trigonal Tl3NiMn2Cl9 (P-3m1, trigonal); HSE06; computed least direct gap: 3.72 eV; computed band gap with spin-orbit coupling: 3.70 eV
monoclinic K2Ce(NO3)6 (P21/c, monoclinic); HSE06; computed least direct gap: 3.21 eV; computed band gap with spin-orbit coupling: 3.06 eV; computed least direct gap with spin-orbit coupling: 3.06 eV
tetragonal Rb5AuPoO2 (P4/mmm, tetragonal); HSE06; computed least direct gap: 2.37 eV; computed band gap with spin-orbit coupling: 1.88 eV; computed least direct gap with spin-orbit coupling: 2.01 eV
hexagonal ordered K2.5Li0.5Bi (P63/mmc, hexagonal); r2SCAN+rVV10; computed least direct gap: 0.47 eV; computed band gap with spin-orbit coupling: 0.06 eV
CrBO3 (R-3c); HSE06; computed least direct gap: 4.30 eV
rhombohedral RbTl2LaI6 (R3, rhombohedral); r2SCAN+rVV10; computed least direct gap: 3.12 eV; computed band gap with spin-orbit coupling: 2.89 eV
rhombohedral CsScTe2 (R-3m, rhombohedral); HSE06; computed least direct gap: 2.15 eV; computed band gap with spin-orbit coupling: 1.21 eV; computed least direct gap with spin-orbit coupling: 1.83 eV
trigonal FeBPO4(OH)2 (P3221, trigonal); r2SCAN+U; computed least direct gap: 3.34 eV
monoclinic Ba3MnSb2O9 (C2/c, monoclinic); HSE06; computed least direct gap: 3.06 eV; computed band gap with spin-orbit coupling: 3.07 eV
EuBr3·6H2O (P2/c); HSE06; computed least direct gap: 2.19 eV
triclinic H9Si3N (P-1, triclinic); r2SCAN+rVV10; computed least direct gap: 4.76 eV
EuGdCuS3 (Cmcm); r2SCAN; computed least direct gap: 0.22 eV
monoclinic InAlCrF6 (C2, monoclinic); r2SCAN+U; computed least direct gap: 2.27 eV
monoclinic La2(C4O4)(SO4)2·4H2O (P21/c, monoclinic); r2SCAN+rVV10; computed least direct gap: 3.24 eV
monoclinic Rb3NpPu2S6 (C2/m, monoclinic); HSE06; computed least direct gap: 1.83 eV
trigonal RbK2Gd(AsO4)2 (P-3m1, trigonal); HSE06; computed least direct gap: 5.86 eV
alpha-SrCr2O4; HSE06; computed least direct gap: 4.73 eV
cubic MoFeSn (F-43m, cubic); HSE06; computed least direct gap: 1.19 eV; computed band gap with spin-orbit coupling: 0.47 eV; computed least direct gap with spin-orbit coupling: 1.04 eV
rhombohedral LiOsO3 (R-3c, rhombohedral); HSE06; computed least direct gap: 2.00 eV
trigonal Nb3SI3Br4 (P3m1, trigonal); HSE06; computed least direct gap: 1.52 eV; computed band gap with spin-orbit coupling: 1.37 eV; computed least direct gap with spin-orbit coupling: 1.37 eV
CrF3·3H2O (R3m); HSE06; computed least direct gap: 5.88 eV
trigonal YCu3(OH)6Cl3 (P-3m1, trigonal); HSE06; computed least direct gap: 4.00 eV
BiTaO4 (I41/a); HSE06; computed least direct gap: 4.80 eV; computed band gap with spin-orbit coupling: 3.93 eV; computed least direct gap with spin-orbit coupling: 4.15 eV; vs experiment: BiTaO4 (P-1): band gap 3.06 eV (powder, UV-vis diffuse reflectance)
monoclinic Mn2P3O10 (P21/m, monoclinic); r2SCAN+U; computed least direct gap: 0.16 eV